Simulation summary

| formula | symmetry | system | expt. | theory | remark | average volume per atom [Å^3/atom] |
|---|---|---|---|---|---|---|
| NbIr3 | No. 194 | - | NbIr3 (Pm-3m): volume 14.75 Å³/atom (diffraction) | MACE-MPA-0 (machine-learned potential) | - | 15.1 |
| CsKAu2Cl8 | P-1 | 2 + 2 superlattice | - | DFT (PBEsol) | - | 29.6 |
| CdHgOTe | No. 24 | 1 + 1 superlattice | - | SevenNet-l3i5 (machine-learned potential) | doubtful: it relaxed to a cell whose proportions differ from the given one's by over 8% | 25.2 |
| Hf4S2Se5Te | P3m1 | - | - | r2SCAN+D3(BJ) | - | 25.0 |
| TiRhNi4 | No. 216 | - | - | PET-OMat-S (machine-learned potential) | - | 12.1 |
| Zn2Pb2PBi2Sb | No. 1 | - | - | DFT (PBEsol) | - | 31.1 |
| CuHg2BSe2S2 | No. 5 | 1 + 1 superlattice | - | mBEEF | - | 21.1 |
| L12 titanium trialuminide | No. 221 | - | - | DFT (r2SCAN) | - | 15.5 |
| Mn2FeIr2CoAl2 | No. 115 | - | - | PET-OMat-S (machine-learned potential) | - | 12.7 |
| Pd2AlCu | No. 47 | 3 + 3 superlattice | - | DFT (PBEsol) | - | 13.5 |
| copper(I) dicyanamide | No. 63 | - | - | rev-vdW-DF2 | doubtful: it relaxed to a cell whose proportions differ from the given one's by over 8% | 13.2 |
| Ba8PbGeP2 | No. 123 | 1 + 1 superlattice | - | PET-OMat-S (machine-learned potential) | - | 42.9 |